formula & space group & measured & functional & volume [Å³ per atom] \\
\hline
ditantalum pentoxide & Pmmn & Ta2O5 (Pmmm): volume = 12.73 Å³/atom (diffraction) & PET-MAD-S 1.6 (machine-learned potential) & 14 \\